Simulation summary

Within LDA, LiNbO3-type MnTiO<sub>3</sub> (remark: not the ground state) is found to have a maximum local spin moment of 4.274 μ_B. In the lab, it shows an ordered moment of 3.9 μB (for Mn, 2 K, neutron diffraction).
Within SevenNet-l3i5 (machine-learned potential), ordered Cd<sub>0.75</sub>Zn<sub>0.25</sub>O (Pmm2) is found to have a mean atomic volume of 15.1 Å3/atom.
Within r²SCAN, Mn<sub>2</sub>Ba<sub>2</sub>OSe<sub>2</sub>F<sub>2</sub> (I4/mmm) ((101)-layered antiferromagnetic order) is found to have a computed minimum direct band gap of 1.571 eV.
Within PET-OMat-S (machine-learned potential), ordered In<sub>0.5</sub>Sc<sub>0.5</sub>N (C2/m) is found to have a Hill-averaged shear modulus G<sub>H</sub> of 104.2 GPa, an aggregate Young's modulus Y (VRH) of 261.6 GPa, a Poisson's ratio (Voigt–Reuss–Hill average) of 0.255, a longitudinal acoustic velocity (polycrystalline average) of 7.068 km s⁻¹, a transverse wave speed c<sub>T</sub> in a polycrystalline solid of 4.055 km s⁻¹ and a Debye temperature Θ<sub>D</sub> from the average sound velocity of 581.0 K.
Within AM05, PbV3Ge4 (Amm2) is found to have a net magnetic moment μ of 0.13 Bohr magnetons per atom.
wolframite-type scandium tantalate was studied in GLLB-SC, where its computed energy band gap equals 6.94 eV.
Within GGA-PBE, Rb4NCl (C2/m) (remark: doubtful: it includes the strain energy of another functional's geometry) is found to have a ΔE<sub>f</sub> of -0.28 eV per atom.
Within spline MEAM (force field), tantalum (Im-3m) (ε<sub>biax</sub> = +4.5% in the (110) plane) is found to have a mean atomic volume of 19.1 Å3/atom. In experiments on unstrained Ta (Im-3m), the volume is 18.01 Å³/atom (diffraction).
Within GGA-PBE, BAlAsSb (Pmm2) is found to have an average DOS within approximately ±0.2 eV of the Fermi level of 0.064 states/eV per atom.
ordered PbGe<sub>0.5</sub>Si<sub>0.5</sub>O<sub>4</sub> (C2/m) was studied in HSE06@PBE (remark: doubtful: the step to a band edge, which was taken from another method's bands, may not hold here), where its computed energy band gap equals 0.29 eV.
MoP (P-6m2) was studied in rSCAN, where its average DOS within approximately ±0.2 eV of the Fermi level equals 0.381 states/eV per atom and its average v<sub>F</sub> equals 6.295 10⁵ m/s.
CrZrN<sub>2</sub> (P-3m1) was studied in GGA-PBEsol (remark: not the ground state), where its net magnetic moment μ equals 0.57 Bohr magnetons per atom.
Within LDA, zirconium silicate (Cmmm) is found to have a static dielectric constant ε<sub>0</sub> of 25.6. Measurements on ZrSiO4 (phase not stated) find a static permittivity of 12 (293 K).
ordered AlAs<sub>0.5</sub>Sb<sub>0.5</sub> (P4/mmm) was studied in GGA-PBEsol (remark: doubtful), where its average v<sub>F</sub> equals 6.322 10⁵ m/s.
Within GGA-PBE, TiSnBa<sub>2</sub>O<sub>6</sub> (P4/mmm) (+3% uniaxial strain parallel to [100]) is found to have a mean atomic volume of 14.1 Å3/atom.
tantalum pentoxide (Cmmm) (ε<sub>biax</sub> = +2% in the (100) plane) was studied in PET-MAD-S 1.6 (machine-learned potential), where its mean atomic volume equals 14.2 Å3/atom. Measurements on unstrained Ta2O5 (Pmmm) find a volume of 12.73 Å³/atom (diffraction).
Within GGA-PBEsol, MoZr<sub>2</sub>Ti<sub>2</sub>C<sub>5</sub> (R3m) (ε<sub>biax</sub> = +1.5% in the (0001) plane) is found to have an average DOS within approximately ±0.2 eV of the Fermi level of 0.281 states/eV per atom, a strain energy E<sub>s</sub> of 8.194 meV per atom and an average in-plane stress (tensile positive) of 7.631 GPa.
Within GGA-PBE, CuSr<sub>2</sub>Cl<sub>4</sub>I<sub>2</sub> (I4/mmm) (under an applied pressure of 3 GPa) is found to have a mean atomic volume of 29.7 Å3/atom.
PtRb<sub>2</sub>C<sub>2</sub> (P-3m1) was studied in r²SCAN, where its mean atomic volume equals 26.3 Å3/atom. When it is measured, the volume is 26.08 Å³/atom (diffraction).
Within GGA-PBE, AgW<sub>3</sub> (P2/m) (under an applied pressure of 7.5 GPa) is found to have a longest W–X distance (X = first-shell neighbor) of 3.287 Å and a volume change of -2.941 %.
Within HSE, indium tantalate (Cmmm) is found to have a computed minimum direct band gap of 3.987 eV.
ordered AlAs<sub>0.75</sub>Sb<sub>0.25</sub> (R3m) was studied in GW (G0W0 from PBE), where its computed minimum direct band gap equals 1.543 eV.
hafnium oxide (P6<sub>2</sub>22) was studied in GGA-PBE, where its mean atomic volume equals 24.5 Å3/atom. In experiments on HfO2 (P21/c), the volume is 11.53 Å³/atom (diffraction).
PbCaTi2O6 (I-42m) was studied in WC (remark: doubtful), where its hole effective mass (harmonic mean over directions) equals 1.199 m_e.